{"formula": "In2AlAs3", "sg": "No. 9", "case": "under biaxial strain of -1% in the (010) plane", "xc": "TASK", "calculated band gap [eV]": 1.62}
{"formula": "GeSb2S4", "sg": "No. 160", "case": "uniaxial strain ∥ [0001]: +1%", "xc": "r2SCAN+rVV10", "remark": "doubtful: the gap is so narrow that the bands may be inverted", "hole effective mass mh* harmonically averaged over directions [m₀]": 1.460}
{"formula": "LiBiO2", "sg": "No. 99", "case": "under biaxial strain of +1.5% in the (100) plane", "xc": "PBE+D3(BJ)", "total (electronic + ionic) dielectric constant": 19.7}
{"formula": "Y2ScGaO6", "sg": "No. 146", "xc": "r²SCAN", "ΔHf [eV atom⁻¹]": -3.36}
{"formula": "In3AlP3As", "sg": "P3m1", "case": "+1.5% uniaxial strain along [0001], other dimensions held", "xc": "HSE", "calculated smallest valence-to-conduction band gap at the same k-point [eV]": 1.234}
{"formula": "Ge3Si3N8", "sg": "No. 6", "case": "uniaxial strain ∥ [100]: +1.5%", "xc": "GGA-PBEsol", "strain energy [meV/atom]": 1.975, "uniaxial stress (tension positive) [GPa]": 3.842}
{"formula": "Fe2O3", "sg": "No. 167", "case": "uniaxial strain ∥ [0001]: -1%", "xc": "MACE-MPA-0 (machine-learned potential)", "strain energy [meV/atom]": 0.603, "uniaxial stress (tension positive) [GPa]": -1.722}
{"formula": "ScAlO3", "sg": "No. 161", "xc": "GGA-PBE", "bulk modulus B [GPa]": 178, "measured": "ScAlO3 (orthorhombic perovskite, Pnma): bulk modulus 232 GPa (298 K)"}
{"formula": "Nb3WO8", "sg": "No. 71", "case": "under 20 GPa", "xc": "MS2", "calculated band gap [eV]": 0.00}
{"formula": "YSc2In2N5", "sg": "No. 44", "case": "uniaxial strain ∥ [100]: -0.5%", "xc": "SevenNet-l3i5 (machine-learned potential)", "volume per atom [Å3/atom]": 12.8}
{"formula": "ScNbO4", "sg": "No. 65", "case": "shear strain of +2.25% between the [001] and [100] directions", "xc": "GGA-PBEsol", "calculated smallest valence-to-conduction band gap at the same k-point [eV]": 2.015, "measured": "unstrained ScNbO4 (monoclinic wolframite-type, P2/c): band gap 4.8 eV (powder, UV-vis diffuse reflectance)"}
{"formula": "Al5In3P2As2Sb4", "sg": "Cm", "xc": "GGA-PBE", "ΔHf [eV atom⁻¹]": -0.25}
{"formula": "VMoN2", "sg": "No. 25", "xc": "GGA-PBE", "density of states within about 0.2 eV of the Fermi energy [states/eV per atom]": 0.495, "average electron speed at the Fermi level [10⁵ m/s]": 3.751}
{"formula": "Li4Sr", "sg": "No. 194", "case": "uniaxial strain ∥ [0001]: -2.4%", "xc": "PET-OMat-S (machine-learned potential)", "volume per atom [Å3/atom]": 27.0}
{"formula": "YIn2N3", "sg": "No. 15", "xc": "HSEsol", "calculated band gap [eV]": 1.78}
{"formula": "MoCrO3S3", "sg": "No. 6", "case": "under 4.5 GPa", "xc": "vdW-DF2", "volume per atom [Å3/atom]": 19.1}